DFT results

Task: estimate the r2SCAN+rVV10 result for Zn2P2S6 [C2/m].
Answer: average volume per atom 19.8 Å³ per atom

Q: What does r2SCAN+rVV10 give for Rb3SbTe4 [Pnma]?
A: The average volume per atom is 43.2 Å³ per atom.

Q: What does r2SCAN+rVV10 give for thortveitite-type In2Ge2O7 [C2/m]?
A: The average volume per atom is 12.9 Å³ per atom.
Experimentally, In2Ge2O7 (C2/m) has a volume of 12.73 Å³/atom (300 K, diffraction).

Q: What does r²SCAN give for Ta3W2Ni4 [I4/mmm]?
A: The average volume per atom is 14.2 Å³ per atom.

Q: What does r2SCAN+rVV10 give for CaPtMoO6 [P312]?
A: The average volume per atom is 12.8 Å³ per atom.

Q: What does GGA-PBEsol give for LuBiO2 [R-3m]?
A: The average volume per atom is 17.3 Å³ per atom.

Task: estimate the r2SCAN+rVV10 result for Bi2HgO4 [C2/m].
Answer: average volume per atom 16.4 Å³ per atom

Q: What does r²SCAN give for LaCeSn6 [Fm-3m]?
A: The average volume per atom is 27.0 Å³ per atom.

Q: What does r2SCAN+rVV10 give for Cs2TlBiS3 [Pnma]?
A: The average volume per atom is 36.8 Å³ per atom.

Task: estimate the r²SCAN result for Ag2HgGeSe2S2 [Pc].
Answer: average volume per atom 24.7 Å³ per atom

Task: estimate the r²SCAN result for TaZn2P3 [Cmc21].
Answer: average volume per atom 21.0 Å³ per atom

Q: What does r²SCAN give for Hf2RuPb2 [I4/mmm]?
A: The average volume per atom is 23.2 Å³ per atom.